Computed values

AlPtSc [Imma] by r²SCAN -> shear modulus 80 GPa, Young's modulus 205 GPa
alpha-quartz silicon dioxide [P3221] by r²SCAN -> hole self-trapping energy 0.69 eV, depth of the self-trapped hole's level 2.04 eV
Mg2O2Cl2 [P-3m1], (0001)-oriented surface by r2SCAN+rVV10 -> ionization potential 8.1 eV
Al2Rh5Mn [P4/mmm] by r²SCAN -> net magnetic moment 0.0 μB per atom
tetragonal germania by r²SCAN -> density 6.22 g/cm³, cohesive energy 5.00 eV/atom [experiment: density = 6.239 g/cm³ (α, tetragonal, 293 K), cohesive energy = 340.9 kcal/mol (rutile)]
Rh2Ge3Te3 [P1], (010) surface by r2SCAN+rVV10 (remark: may be polar) -> surface energy 0.9 J/m²
IrOsFeGe [F-43m] by r²SCAN -> bulk modulus 261 GPa
GeSi [R-3m] by r²SCAN -> formation energy 0.0 eV per atom
Ba4Sb2Te [Pnma] by r2SCAN+rVV10 -> net magnetic moment 0.0 μB per atom
Au2Ag3Cu [C2/m], slab: large by r²SCAN -> adsorption energy of H by r2SCAN -0.05 eV, adsorption energy of CO by r2SCAN -0.85 eV, adsorption energy of H less that of CO by r2SCAN 0.81 eV
Ir3Ru2B3 [P63/mmc], (10-12)-oriented surface by r²SCAN -> work function 5.2 eV
Cd13Tl2Te16 [P-4m2], (100)-oriented surface by r2SCAN+rVV10 -> surface energy 0.4 J/m²
ScGa5B6O18 [P-3] by r²SCAN -> net magnetic moment 0.0 μB per atom
SiSe2 [P-3m1] by r2SCAN+rVV10 -> bulk modulus 40 GPa
CuIr2Rh2 [R-3m], (0001)-oriented surface by r²SCAN -> adsorption energy of H2O by r2SCAN -0.51 eV, adsorption energy of NH3 by r2SCAN -1.03 eV, adsorption energy of H2O less that of NH3 by r2SCAN 0.52 eV
Sc3GeSe2 [Immm] by r²SCAN -> net magnetic moment 0.0 μB per atom
Mg2GeS4 [Fd-3m] by r²SCAN -> density 3.03 g/cm³, cohesive energy 3.79 eV/atom
Ga2TeSe [R3m] by HSE06+D3 -> computed band gap 1.1 eV [experiment: GaTe0.5Se0.5 (alloy, monoclinic, C2/m): band gap = 1.8 eV (nanostructure, photoluminescence)]
WAs2O7 [C2] by r2SCAN+U -> formation energy -1.6 eV per atom
Ag2ThAs2 [P-3m1] by r²SCAN -> bulk modulus 87 GPa
spinel In5CuS8 by r2SCAN+rVV10 -> mean surface energy of the equilibrium shape 0.52 J/m², share of the equilibrium shape on its main form of face 76 %, flatness of the equilibrium shape 1, elongation of the equilibrium shape 1, sphericity of the equilibrium shape 0.88, formation energy of a 5 nm particle -0.655 eV per atom
Pd2Co2Ta3 [I4/mmm] by r²SCAN -> largest atomic moment 1.71 μB, magnetisation 0.00 T, size of the spin polarisation at Fermi level 0.00 %, lead of parallel spins over the best other order -19 meV per magnetic atom
Ba5K2F12 [R-3m] by HSE -> computed least direct gap 7.42 eV
TaZr8NaC8Sb2 [P31m] by r²SCAN -> formation energy -0.9 eV per atom